Formula & Symmetry & observed & Theory & Atomic volume [Å³/atom] \\
\hline
TaW5As6 (tantalum tungsten arsenide) & Amm2 & - & r²SCAN & 16.1 \\
CoPt3Cu2 & Pmm2 & - & EAM (force field) & 13.1 \\
YNbSi (yttrium niobium silicide) & I4/mmm & - & PET-OMat-S (machine-learned potential) & 20.7 \\
Tl2HgSnTe4 (thallium mercury tin telluride) & I-42m & volume = 31.54 Å³/atom (175 K, diffraction) & GGA-PBEsol & 31.2 \\
LiSnS2 (lithium tin sulfide) & R-3m & - & r2SCAN+D3(BJ)-ATM & 19.1 \\
Zr5Te3S & Cm & - & r²SCAN & 24.1 \\
Pb2CdO2I2 & C2/m & - & r2SCAN+rVV10 & 25.4 \\
Co-Ni-Pt-Cu compound Co2NiPt3Cu8 & C2 & - & EAM (force field) & 11.8 \\
ordered SnS0.2Se0.8 & C2/m & - & PET-OMat-S (machine-learned potential) & 27.2 \\
Au-Ag-Cu compound AuAgCu2 & Pmmm & - & PET-OMat-S (machine-learned potential) & 14.8 \\
ordered Hf0.125Ti0.875S & P-6m2 & - & r²SCAN & 15.2 \\
Zr-Co-Ga compound ZrCoGa2 & Cmcm & - & MACE-MPA-0 (machine-learned potential) & 15.4 \\